crystal; expt.; functional; volume [Å³/atom]
Fe2P-type barium chloride; BaCl2 (Fm-3m): volume 32.95 Å³/atom (diffraction); DFT (r2SCAN); 29
B11 TiAg; TiAg (P4/mmm): volume 17.17 Å³/atom (diffraction); hybrid DFT (HSE06); 17